Q: What does DFT-PBEsol give for Mg$_{3}$PbSe$_{4}$ (space group No. 221)?
A: The formation energy is -0.97 eV per atom.

Q: What does DFT-PBE give for antifluorite Li$_{2}$S (space group No. 225)?
A: The volume is 15.5 Å³ per atom.
In the lab, Li2S (Fm-3m) shows a volume of 15.62 Å³/atom (diffraction).

Task: estimate the DFT-PBEsol result for ordered In$_{0.5}$Al$_{0.5}$P (space group No. 115).
Answer: transverse speed of sound in a polycrystal 3.196 km/s and elastic Debye temperature 374.5 K

Q: What does EAM (force field) give for B11 TiAg (space group No. 129)?
A: The volume is 17.7 Å³ per atom.
In the lab, TiAg (P4/mmm) shows a volume of 17.17 Å³/atom (diffraction).

Q: What does DFT-PBEsol give for HfZrN2 (space group P-6m2)?
A: The elastic constant C33 is 557.3 GPa, the elastic constant C44 is 125.3 GPa, the Drude plasma energy (mean over directions) is 5.024 eV, the Drude plasma energy (in the basal plane) is 3.538 eV, the Drude plasma energy (along c) is 7.121 eV and the resistivity times mean free path, ρλ (mean over directions) is 13.25 10⁻¹⁶ Ω m².

Q: What does PW91+SOC give for PtAg2 (space group P-3m1) (on the lattice of PtCu2)?
A: The density of states within about 0.2 eV of the Fermi level is 0.294 states/eV per atom and the mean Fermi velocity is 9.815 10⁵ m/s.

Q: What does PBEsol on HSE06 bands + SOC give for ZnTe (-2.4% (001) biaxial strain)?
A: The electron mobility at 300 K (mean over directions) is 1497 cm²/(V s), the electron mobility at 300 K (in the strained plane, on average) is 1499 cm²/(V s), the electron mobility at 300 K (normal to the strained plane) is 1492 cm²/(V s), the hole mobility at 300 K (mean over directions) is 318.3 cm²/(V s), the hole mobility at 300 K (in the strained plane, on average) is 363.6 cm²/(V s) and the hole mobility at 300 K (normal to the strained plane) is 227.5 cm²/(V s).
Experiment gives ZnTe (F-43m) a hole mobility of 0.01 m²/(V s) (300 K, p-type). Experiment gives unstrained ZnTe (F-43m) an electron mobility of 340 cm²/(V s) (298 K).

Q: What does PET-OMAD-S (machine-learned potential) give for AgInTe$_{2}$ chalcopyrite?
A: The bulk modulus is 40 GPa.
In experiments on it, the bulk modulus is 29.6 GPa (chalcopyrite).

Task: estimate the GLLB-SC result for AlB$_{2}$N$_{3}$ (space group No. 119).
Answer: theoretical smallest direct gap 5.791 eV

Q: What does DFT-PBEsol give for smithsonite (ZnCO3) (space group R-3c)?
A: The elastic constant C44 is 43.39 GPa, the highest zone-centre vibration of the computed cell is 1404 cm⁻¹, the Poisson's ratio (Hill average) is 0.315, the longitudinal speed of sound in a polycrystal is 6.782 km/s, the transverse speed of sound in a polycrystal is 3.522 km/s and the elastic Debye temperature is 557.0 K.

Task: estimate the DFT-PBEsol result for ordered K$_{0.25}$Na$_{0.75}$F (space group No. 221).
Answer: theoretical band gap 5.53 eV

Task: estimate the DFT-PBEsol result for TiN (+3.6% [001] uniaxial strain, lateral dimensions fixed).
Answer: density of states within about 0.2 eV of the Fermi level 0.423 states/eV per atom, mean Fermi velocity 7.016 10⁵ m/s, Drude plasma energy (mean over directions) 7.700 eV, Drude plasma energy (in the basal plane) 7.805 eV, Drude plasma energy (along c) 7.485 eV and resistivity times mean free path, ρλ (mean over directions) 6.033 10⁻¹⁶ Ω m²
When unstrained TiN (Fm-3m) is measured, the plasma energy is 7 eV.